First-principles data

tetragonal LiBaTeF [P4/nmm, no. 129] / HSE06 / calculated band gap: 3.38 eV
orthorhombic AgTe [Pmmn, no. 59] / r²SCAN+D4 / formation energy: -0.03 eV/atom
Na3Sc2V3O12 [Ia-3d] / HSE06 / calculated least direct gap: 4.80 eV
lambda-Ta2O5 [Pbam] / HSE06 / calculated least direct gap: 3.75 eV / calculated band gap with spin-orbit coupling: 3.71 eV; vs expt.: Ta2O5 (Amm2): band gap 4.0 eV (powder, diffuse reflectance); Ta2O5 (phase not stated): band gap 4.2 eV (300 K)